Crystal; Space group; Case; measured; Theory; Remark; Result
cubic ScAu2Zn intermetallic; Fm-3m; -; -; LDA; -; "DOS within ~0.2 eV of EF 0.476 states/eV per atom; mean Fermi speed 7.282 10⁵ m/s"
orthorhombic WTaSe4 (tungsten tantalum selenide); Cmm2; -; -; HSE06; -; DOS within ~0.2 eV of EF 0.310 states/eV per atom
VPd3; Pm-3m; -; -; PBEsol; -; "DOS within ~0.2 eV of EF 1.160 states/eV per atom; spin polarization around the Fermi energy 88.76 %; maximum site-projected spin moment 1.307 μB"
Au8In; I4/mmm; -; -; MS-B86bl; doubtful; DOS within ~0.2 eV of EF 0.328 states/eV per atom
Ta; Im-3m; -; -; LDA; -; "DOS within ~0.2 eV of EF 1.308 states/eV per atom; mean Fermi speed 6.220 10⁵ m/s; structural energy difference relative to the Pm-3n form -54.78 meV/atom"
monoclinic La2CoRu2Ni intermetallic; C2/m; -; -; r2SCAN; -; "DOS within ~0.2 eV of EF 0.635 states/eV per atom; spin polarization around the Fermi energy -15.93 %; maximum site-projected spin moment 1.674 μB"
AuSe2Br6; P-1; at 4 GPa; -; rev-vdW-DF2; -; DOS within ~0.2 eV of EF 0.325 states/eV per atom
YNi3Al2; Cmmm; -; -; r2SCAN; -; DOS within ~0.2 eV of EF 0.710 states/eV per atom
monoclinic Pd2Cu2Sn intermetallic; C2/m; (001) plane strained biaxially by +1%; -; r2SCAN; -; "DOS within ~0.2 eV of EF 0.372 states/eV per atom; strain energy Es 0.717 meV/atom; average in-plane normal stress (+ tensile, − compressive) 0.743 GPa"
tetragonal Al2Hf2Ir2MnNi; P-4m2; -; -; r2SCAN; -; "DOS within ~0.2 eV of EF 0.445 states/eV per atom; modulus of rigidity (Hill average) 87.69 GPa; Young's modulus (Voigt–Reuss–Hill average) 230.4 GPa; elastic tensor component C11 338.2 GPa; elastic tensor component C12 118.2 GPa; elastic tensor component C13 163.2 GPa"
monoclinic Al3GaN3Sb; Cm; -; -; r²SCAN-L; -; DOS within ~0.2 eV of EF 0.289 states/eV per atom
tetragonal Au5Al intermetallic; P4/mmm; -; -; PBEsol; -; DOS within ~0.2 eV of EF 0.281 states/eV per atom
rhombohedral CHfNV; R3m; -; -; PBEsol; -; "DOS within ~0.2 eV of EF 0.438 states/eV per atom; mean Fermi speed 4.102 10⁵ m/s"
orthorhombic Ru2Co3PtAl2 intermetallic; Pmmm; -; -; PBEsol; doubtful: it relaxed to a cell whose proportions differ from the given one's by over 8%; DOS within ~0.2 eV of EF 1.086 states/eV per atom
tetragonal LiCa2RuO6 (lithium calcium ruthenium oxide); I4/m; -; -; N12; -; "DOS within ~0.2 eV of EF 0.446 states/eV per atom; spin polarization around the Fermi energy 51.90 %; maximum site-projected spin moment 0.497 μB"
hexagonal hafnium ditelluride; P63mc; -; -; r2SCAN; -; DOS within ~0.2 eV of EF 0.187 states/eV per atom
tetragonal Sc2Zn intermetallic; I4/mmm; -; -; PBEsol; -; "DOS within ~0.2 eV of EF 1.420 states/eV per atom; mean Fermi speed 1.840 10⁵ m/s; modulus of rigidity (Hill average) 41.45 GPa; Young's modulus (Voigt–Reuss–Hill average) 103.8 GPa; elastic tensor component C11 108.3 GPa; elastic tensor component C12 45.05 GPa"
tetragonal VNi2Si2 (vanadium nickel silicide); I4/mmm; -; -; r²SCAN+SOC; -; "DOS within ~0.2 eV of EF 0.317 states/eV per atom; maximum site-projected spin moment 1.043 μB; maximum absolute local orbital moment 0.007 μB"
cubic Ag3Sn intermetallic; Fm-3m; fixed Pd3Sn cell; -; WC; -; "DOS within ~0.2 eV of EF 0.206 states/eV per atom; mean Fermi speed 12.64 10⁵ m/s"
cubic WCo3 intermetallic; Pm-3n; -; -; TPSS; -; "DOS within ~0.2 eV of EF 0.792 states/eV per atom; spin polarization around the Fermi energy -74.06 %; maximum site-projected spin moment 0.969 μB"
orthorhombic Fe5GaGeMn; Amm2; -; -; PBEsol; -; "DOS within ~0.2 eV of EF 0.854 states/eV per atom; spin polarization around the Fermi energy 13.22 %; maximum site-projected spin moment 2.155 μB"
cubic bismuth monotelluride; Fm-3m; (001) plane strained biaxially by +0.75%; -; WC; -; "DOS within ~0.2 eV of EF 0.773 states/eV per atom; mean Fermi speed 11.99 10⁵ m/s; strain energy Es 1.479 meV/atom; average in-plane normal stress (+ tensile, − compressive) 1.031 GPa"
orthorhombic AgScInAl intermetallic; Pmmm; -; -; SCAN+rVV10; -; "DOS within ~0.2 eV of EF 0.482 states/eV per atom; mean Fermi speed 6.726 10⁵ m/s"
rhombohedral FeCo5Pd intermetallic; R3m; ε_[11-20] = -0.8%, uniaxial; -; r2SCAN; -; "DOS within ~0.2 eV of EF 0.839 states/eV per atom; spin polarization around the Fermi energy -67.37 %; maximum site-projected spin moment 2.827 μB"
orthorhombic HNiSe2; Pmn21; -; -; r²SCAN+rVV10; -; DOS within ~0.2 eV of EF 0.235 states/eV per atom
WC-type zirconium monotelluride; -; ε_[1-100] = +3%, uniaxial; -; AM05; doubtful: the average over energy may be far from the value at the Fermi level itself, and can even change the other way; DOS within ~0.2 eV of EF 0.171 states/eV per atom
Ta2P; I4/mcm; -; -; LDA; -; DOS within ~0.2 eV of EF 0.715 states/eV per atom
orthorhombic platinum monoboride; Cmcm; -; -; optB88-vdW; -; "DOS within ~0.2 eV of EF 0.361 states/eV per atom; mean Fermi speed 5.544 10⁵ m/s"
α′-Ag3In; Pm-3m; -; Ag3In (alloy, P63/mmc): Young's modulus = 82.3 GPa (303 K, nanoindentation); optPBE-vdW; -; "DOS within ~0.2 eV of EF 0.320 states/eV per atom; mean Fermi speed 11.78 10⁵ m/s; modulus of rigidity (Hill average) 18.64 GPa; Young's modulus (Voigt–Reuss–Hill average) 51.60 GPa; elastic tensor component C11 85.50 GPa; elastic tensor component C12 68.31 GPa"
tetragonal Zr5S4 (zirconium sulfide); I4/m; under 10 GPa pressure; -; r2SCAN; -; DOS within ~0.2 eV of EF 0.603 states/eV per atom
tetragonal Mn2AlZn intermetallic; P4/mmm; -; -; WC; -; "DOS within ~0.2 eV of EF 0.590 states/eV per atom; mean Fermi speed 3.676 10⁵ m/s; spin polarization around the Fermi energy -38.95 %; maximum site-projected spin moment 2.712 μB"
Ta5C3As2; R-3m; on the lattice of Ta5C3P2; -; WC; -; DOS within ~0.2 eV of EF 0.387 states/eV per atom